Simulation summary

Task: estimate the MACE-MPA-0 (machine-learned potential) result for Ni3Ag6In2 (space group C2/m).
Answer: mean atomic volume 16.5 Å³/atom

Task: estimate the PBEsol result for Cu3Bi (space group P63/mmc).
Answer: formation energy per atom 0.15 eV/atom

Task: estimate the PBEsol result for TaCu (space group Cmcm).
Answer: B0 193 GPa

Q: What does r²SCAN give for CdSn4Se5 (space group I4/m) (-0.75% biaxial strain in the (001) plane) (remark: doubtful: the cells may differ in a second way, such as a distortion that only some of them made, so their differences needn't come from the stated change)?
A: The mean atomic volume is 26.6 Å³/atom.

Task: estimate the r²SCAN result for Zr2CuAsP (space group P3m1) (pressure: 2.5 GPa).
Answer: mean atomic volume 17.0 Å³/atom

Task: estimate the r²SCAN result for LaCrSe3 (space group R-3).
Answer: mean atomic volume 23.5 Å³/atom

Task: estimate the r²SCAN result for Pb6CdSTe6 (space group R3m) (-0.5% biaxial strain in the (0001) plane).
Answer: theoretical lowest direct band-gap energy E_dir 0.954 eV

Q: What does BEEF-vdW give for WCu3 (space group P4/mmm)?
A: The mean atomic volume is 13.3 Å³/atom.

Q: What does PBEsol give for HfTi3Si2C6 (space group P3m1) (+2.4% uniaxial strain along [11-20]) (remark: doubtful)?
A: The conduction-band effective mass is 0.66 m0.

Task: estimate the PBEsol result for Mn2PtNi9 (space group P4/mmm).
Answer: DOS within ~0.4 eV of EF 1.351 states/eV per atom, spin polarization P close to the Fermi level -9.28 % and largest single-site spin moment (m_max) 3.112 μB

Experimentally, unstrained PbTe (Fm-3m) has a volume of 33.61 Å³/atom (298 K, diffraction).
Task: estimate the MACE-MPA-0 (machine-learned potential) result for lead telluride (space group P6_3/mmc) (uniaxially strained by -2% along [0001]).
Answer: mean atomic volume 35.5 Å³/atom

Q: What does rev-vdW-DF2 give for InB4N2As3 (space group R3m)?
A: The formation energy per atom is 0.10 eV/atom.

Task: estimate the r²SCAN result for ordered Hf1.5Zr0.5C (space group Pm).
Answer: distance from zirconium to the closest atom in its first coordination shell 2.307 Å and largest Zr–ligand distance in the first coordination shell 2.317 Å

Task: estimate the PBEsol result for SmNiSi (space group I4_1md).
Answer: lattice parameter along the a axis 4.045 Å, lattice parameter c 13.60 Å, mass density 7.077 g/cc and average distance from each atom to its closest neighbor 2.531 Å

Q: What does HSE06+D3 give for beta-krypton difluoride (space group P4_2/mnm) (pressure: 1 GPa)?
A: The theoretical band gap is 5.11 eV.

Task: estimate the r²SCAN result for In2GaAs3 (space group C2/m) ((001) in-plane biaxial strain of +2%).
Answer: theoretical band gap 0.00 eV

Q: What does DD-RSH-CAM give for W2MoSe6 (space group P-6m2) (pressure: 1 GPa)?
A: The theoretical lowest direct band-gap energy E_dir is 1.785 eV.

Task: estimate the LC-ωPBE result for NaC2N3 (space group Pnma).
Answer: theoretical band gap 11.71 eV

Task: estimate the PBEsol result for SrMgCoGa2 (space group P4/mmm) (magnetic ordering: ferromagnetic).
Answer: lattice parameter along the a axis 4.602 Å, lattice parameter c 4.768 Å, mass density 5.102 g/cc and average distance from each atom to its closest neighbor 2.508 Å

Task: estimate the r²SCAN result for tetragonal YNbO4 (space group I41/a) (at 3 GPa).
Answer: relative volume variation -2.052 %

Task: estimate the HSE06 result for FeCr2Te4 (space group C2/m).
Answer: magnetic moment per atom 0.94 μB/atom

Task: estimate the r²SCAN+D3(BJ)-ATM result for Zr5Al2C3 (space group R-3m).
Answer: mean atomic volume 16.4 Å³/atom

Task: estimate the rSCAN result for ordered Sn0.1Ge0.3Si0.6 (space group R3m) (remark: doubtful: it includes the strain energy of another functional's geometry).
Answer: formation energy per atom 0.07 eV/atom

Task: estimate the r²SCAN result for Ni12AlAs3 (space group P4/mmm).
Answer: formation energy per atom -0.21 eV/atom

Q: What does PET-MAD-S 1.6 (machine-learned potential) give for V2AuAl (space group I4/mmm)?
A: The formation energy per atom is -0.29 eV/atom.

Task: estimate the PBEsol result for Co2Pt3Ni2 (space group R3m).
Answer: mean atomic volume 12.7 Å³/atom

Task: estimate the r²SCAN result for KRb5Ag2Br4 (space group C2/m) (-1.5% uniaxial strain along [100]) (remark: doubtful).
Answer: directionally averaged hole effective mass (harmonic mean) 1.542 m0

Task: estimate the PBEsol result for ZnAl4As4Te (space group R3m).
Answer: minimum optical phonon frequency ω_min at the Γ point (imaginary modes negative) 38.05 cm^-1

Task: estimate the r²SCAN+SOC result for AuNi2InSn4 (space group P-3m1) (+0.5% biaxial strain in the (11-20) plane).
Answer: DOS within ~0.2 eV of EF 0.405 states/eV per atom

Q: What does HSE06 give for NiCo6In (space group P4/mmm)?
A: The theoretical band gap is 0.00 eV.

Task: estimate the r²SCAN result for In2ZnSiO4 (space group C2/m) ((001) in-plane biaxial strain of +3%).
Answer: DOS within ~0.2 eV of EF 0.027 states/eV per atom, strain energy per atom 21.60 meV atom⁻¹ and average in-plane stress (tensile positive) 9.232 GPa

Q: What does PET-OMAD-S+D3(BJ) (machine-learned potential) give for BeCd6Te7 (space group R3)?
A: The formation energy per atom is -0.27 eV/atom.